Computed values

Within r2SCAN+rVV10, potassium cobalt platinum telluride (K2CoPt3Te6) (space group P-3m1) is found to have a width of the photon-energy interval showing hyperbolic behaviour of 0.00 eV, a chroma of 4, a lightness L* of 68, an a* (+ red, − green) of -3, a b* of 3 and a minimum principal-axis plasma energy ħω_p,min of 1.29 eV.
Within r2SCAN, Ba2O6PbSb (space group Fm-3m) is found to have a calculated energy gap of 0.0 eV.
Within r2SCAN with the coupling to phonons, the Zr-Ta-Al compound Zr2Ta3Al (space group R-3c) is found to have an electronic heat capacity coefficient γ_el (r2SCAN functional) of 28.09 mJ/(mol K²).
Within Boltzmann equation in PET-MAD, on a structure that the potential relaxed and DFT didn't, lead platinum oxide (Pb2Pt3O8) (space group R-3m) (temperature: 300) is found to have a wave-like tunneling fraction of κ_L at room temperature from the Boltzmann transport equation with a machine learning potential of 4 %, a fractional four-phonon scattering rate Γ_4/Γ_tot of heat-carrying phonons at room temperature from the Boltzmann transport equation (BTE) using an ML interatomic potential of 5 % and a phonon mean free path at 50% cumulative lattice thermal conductivity at room temperature (BTE, machine-learning potential) of 19.4 nm.
rhombohedral KNbO3 was studied in r2SCAN+rVV10, where its mean atomic volume equals 13 Å3/atom. In the lab, KNbO3 (P4mm) shows a volume of 12.98 Å³/atom (diffraction).
lithium hafnium fluoride (Li2HfF6) (space group P-31m) was studied in r2SCAN, where its ρ equals 5.20 g/cm³ and its atomization energy per atom equals 5.36 eV per atom.
wolframite-type MgO4W was studied in r2SCAN, averaged at 300 K, where its avg. m_h* equals 3.44 m_e.
potassium thallium antimonide (K2TlSb) (space group Fm-3m) was studied in HSE06 (remark: without LO-TO splitting), where its highest-frequency Γ mode without LO–TO splitting equals 128 cm^-1.
Within Boltzmann equation in PET-MAD, on a structure that the potential relaxed and DFT didn't, yttrium magnesium phosphide (Y2Mg3P4) (space group P3m1) (temperature: 300) is found to have a wave-like tunneling fraction of κ_L at room temperature from the Boltzmann transport equation with a machine learning potential of 4 %, a fractional four-phonon scattering rate Γ_4/Γ_tot of heat-carrying phonons at room temperature from the Boltzmann transport equation (BTE) using an ML interatomic potential of 7 % and a phonon mean free path at 50% cumulative lattice thermal conductivity at room temperature (BTE, machine-learning potential) of 40.8 nm.
ScGaAl3 (space group Cmmm) was studied in PBEsol, where its ΔH_f equals -0.4 eV per atom.
cubic F2Hg was studied in the Bethe-Salpeter equation (on r2SCAN's bands), where its Bethe-Salpeter binding energy E_b of the first singlet exciton equals 0.392 eV and its E(S_1) − E(T_1) equals 58.0 meV.
Within r2SCAN, actinium technetium ruthenium germanide (AcTc2Ru2Ge2) (space group Cmmm) is found to have a ΔH_f of -0.5 eV per atom.
tolovkite (IrSSb) (space group P213) (temperature: 300) was studied in r2SCAN, where its four-phonon (4ph) share of scattering among the phonons responsible for heat transport at room temperature from the Peierls–Boltzmann equation in r2SCAN equals 3 % and its cutoff MFP giving half of the total lattice thermal conductivity at room temperature by the BTE with the r2SCAN meta-GGA equals 134.9 nm.
Within r2SCAN, the Ho-In compound Ho7In (space group Fm-3m) is found to have a ρ of 8.81 g/cm³ and a density of states at the Fermi energy of 0.56 per eV per atom.
Within r2SCAN, YMn2PN (space group Cmcm) is found to have an rms electron velocity at the Fermi level of 2.40 10⁵ m/s.
Within r2SCAN+rVV10, Li2SiS3 (space group Cmc21) is found to have a ρ of 1.98 g/cm³, a formation energy with respect to competing phases of -14 meV per atom and an atomization energy per atom of 4.09 eV per atom. In experiments on Li2SiS3 (Cmc21), the density is 1.97 g/cm³ (equilibrium orthorhombic, calculated from lattice parameters).
Zr3O4F4 (space group P-43m) was studied in r2SCAN, where its net spin moment equals 0.0 μB per atom.
Within r2SCAN, MgZnNF (space group P-6m2) is found to have a mean atomic volume of 12 Å3/atom.
Within r2SCAN, β-Ti3Au (space group Pm-3n) is found to have a ρ of 8.61 g/cm³, a formation energy with respect to competing phases of -109 meV per atom, an atomization energy per atom of 4.75 eV per atom and a density of states at the Fermi energy of 0.86 per eV per atom.
barium hafnium titanium oxide (Ba7Hf6TiO21) (space group R-3) was studied in r2SCAN (remark: without LO-TO splitting), where its highest-frequency Γ mode without LO–TO splitting equals 782 cm^-1.
lanthanum iron nitride (La2FeN3) (space group Immm) was studied in r2SCAN, where its mean atomic volume equals 15 Å3/atom.
rhombohedral perovskite CrLaO3 was studied in r2SCAN+U+rVV10, where its net spin moment equals 0.0 μB per atom.
orthorhombic CaNbO3 was studied in PBEsol, where its logarithmically averaged phonon energy ħω_log equals 32.5 meV, its clean-limit London penetration depth equals 55 nm, its intrinsic coherence length ξ_0 equals 4736 nm and its λ⟨ω²⟩ equals 599 meV².
cubic perovskite Br3CdCs (space group Pm-3m) was studied in r2SCAN, where its mean atomic volume equals 34 Å3/atom. As measured, Br3CdCs (Pm-3m) has a volume of 30.28 Å³/atom (diffraction).
Within r2SCAN, Ag2AsCuS4 (space group Pc) is found to have a mean atomic volume of 21 Å3/atom.
Within PBEsol, from the optical spectrum, copper zinc germanide (CuZnGe) (space group F-43m) (wavelength: 633, thickness: 10) is found to have a Drude plasma frequency of 8.16 eV.
ordered InI0.5Br0.5 (space group P4/mmm) was studied in r2SCAN+rVV10, where its electron density-of-states effective mass equals 0.37 m_e, its smallest principal value of the conduction-band effective mass tensor equals 0.35 m_e, its electron effective mass in the heaviest direction equals 0.40 m_e, its energy separation to the next conduction band at the CBM equals 0.10 eV, its valence-band DOS effective mass equals 0.28 m_e and its effective hole mass m_h* along the direction of smallest mass equals 0.16 m_e.
the Mg-Ga-Al compound Mg3Ga2Al4 (space group P-62m) was studied in anisotropic Eliashberg theory in PBEsol, where its anisotropic Eliashberg T_c equals 0.3 K.
Within r2SCAN+rVV10, BF5Mg (space group Cmc21) is found to have a ρ of 2.32 g/cm³, a formation energy with respect to competing phases of 46 meV per atom and an atomization energy per atom of 5.18 eV per atom.
cesium barium fluoride (CsBaF3) (space group R3c) was studied in HSE06, where its calculated minimum direct energy gap equals 7.64 eV.
cesium tantalum oxide (CsTaO3) (space group Fd-3m) was studied in HSE06, where its calculated minimum direct energy gap equals 4.57 eV.
Within r2SCAN, the Li-Pb compound Li7Pb5 (space group P4/mmm) is found to have a ΔH_f of -0.3 eV per atom.